formula	symmetry	system	theory	remark	result	expt.
SnSi4	R-3m	in the GeSi4 lattice	PBE	-	average nearest-neighbor distance ⟨d_NN⟩ 2.349 Å; ⟨d_NN⟩ (Sn site, 4-fold coordination) 2.638 Å	-
Co2PtAl	Pmmm	(100) in-plane biaxial strain of -1.6%	PBEsol	-	volume 12 Å³/atom	-
platinum disulphide	P-3m1	-	PBE+D3(BJ)	-	bulk modulus B 61 GPa	-
IrCu	R-3m	-	optB88-vdW	doubtful: it includes the strain energy of another functional's geometry	enthalpy of formation 0.1 eV per atom	-
IrPd3Si4	Pm	-	PBE	-	unit-cell parameter a 5.594 Å; unit cell dimension b 3.466 Å; c 6.149 Å; calculated density 8.689 g/cm³; average nearest-neighbor distance ⟨d_NN⟩ 2.432 Å; interaxial angle β in the conventional cell 90.29 deg	-
BaCu2O2	I4_1/amd	(100) in-plane biaxial strain of -1.5%	LDA+U	-	direction-averaged hole mass m_h (harmonic mean) 0.796 mₑ; strain energy E_s 4.218 meV/atom; half-trace of the in-plane stress tensor (compression negative) -2.984 GPa	-
tetragonal SrZrO3	I4/mcm	-	MACE-MPA-0 (machine-learned potential)	without LO-TO splitting	highest phonon wavenumber at q = 0 (without LO–TO splitting) 763 cm^-1	-
Hf2SnGeO8	Immm	(100) in-plane biaxial strain of +1%	PBE0	-	calculated smallest valence-to-conduction band gap at the same k-point 4.436 eV	-
CuGa	P4/mmm	-	PBE	-	calculated density 7.829 g/cm³; average nearest-neighbor distance ⟨d_NN⟩ 2.698 Å; unit-cell parameter a 2.747 Å; c 3.746 Å; ⟨d_NN⟩ (Ga site, 12-fold coordination) 2.715 Å	-
TaInS2	P63/mmc	-	PBE	-	volume 22 Å³/atom	-
InAlO3	P6_3/mmc	at a pressure of 1.5 GPa	PW91	-	calculated VBM–CBM gap 2.4 eV	-
B4P2AsSb	R3m	-	PET-OMat-S (machine-learned potential)	-	enthalpy of formation 0.0 eV per atom	-
IrPd3	P-6m2	-	LAK	-	DOS at the Fermi level 1.669 states/eV per atom	-
Al2NP	Cm	-	PBE	-	direction-averaged hole mass m_h (harmonic mean) 0.456 mₑ	-
CoNiCu2	P3m1	-3% biaxial (0001) strain at constant perpendicular cell length	LDA	-	calculated VBM–CBM gap 0.0 eV	-
nickelous oxide	P4_2/mmc	uniaxially strained by -1% along [100]	rigid-ion Morse (force field)	without LO-TO splitting	highest phonon wavenumber at q = 0 (without LO–TO splitting) 786 cm^-1	unstrained NiO (R-3m): highest zone-centre phonon = 398.6 cm⁻¹ (295 K, infrared reflectivity)